matlockite-type BaFBr (-1.2% strain applied along the [110] axis) was studied in PBEsol, where its lowest zone-center optical phonon frequency (negative if imaginary) equals 72.88 cm^-1, its average high-frequency dielectric constant equals 3.384 and its long-wavelength index of refraction (isotropic average) equals 1.840. In experiments on unstrained BaFBr (P4/nmm), the refractive index is 1.724 (powder, at 589 nm, along c, grain immersion in white light).
Within SevenNet-l3i5 (machine-learned potential), W<sub>8</sub>Ni<sub>3</sub>Co (Pm-3m) is found to have a lowest zone-center optical phonon frequency (negative if imaginary) of 54.45 cm^-1.
GaAuSi (F-43m) was studied in PET-OMat-S (machine-learned potential), where its lowest zone-center optical phonon frequency (negative if imaginary) equals 77.78 cm^-1.
Within MACE-MPA-0 (machine-learned potential), YNbN2S (P-6m2) (+1% uniaxial strain along [0001]) is found to have a lowest zone-center optical phonon frequency (negative if imaginary) of 57.82 cm^-1.
LaB2 (I4/mmm) was studied in PBE, where its lowest zone-center optical phonon frequency (negative if imaginary) equals 138.0 cm^-1.
Within SevenNet-l3i5 (machine-learned potential), GaEuO<sub>3</sub> (C2/m) is found to have a lowest zone-center optical phonon frequency (negative if imaginary) of 86.83 cm^-1.
TaNaN<sub>2</sub> (R-3m) ((0001) biaxial strain, ε = +3%) was studied in PBEsol, where its lowest zone-center optical phonon frequency (negative if imaginary) equals -127.4 cm^-1, its average high-frequency dielectric constant equals 9.169 and its long-wavelength index of refraction (isotropic average) equals 3.028.
Within EAM (force field), Ag (R-3m) is found to have a lowest zone-center optical phonon frequency (negative if imaginary) of 56.12 cm^-1.
Within MEAM (force field), Cu<sub>2</sub>Co (I4/mmm) is found to have a lowest zone-center optical phonon frequency (negative if imaginary) of 146.8 cm^-1.
Within PET-MAD-S 1.6 (machine-learned potential), ZnPdP<sub>4</sub> (Pc) is found to have a lowest zone-center optical phonon frequency (negative if imaginary) of 57.51 cm^-1.
TiScSO<sub>6</sub> (P312) was studied in MACE-MPA-0 (machine-learned potential), where its lowest zone-center optical phonon frequency (negative if imaginary) equals 139.7 cm^-1.
Within CHGNet 0.3.0+D3(BJ) (machine-learned potential), antiperovskite Ca3SnO (Pm-3m) (+0.75% uniaxial strain along [001]) is found to have a lowest zone-center optical phonon frequency (negative if imaginary) of -162.8 cm^-1.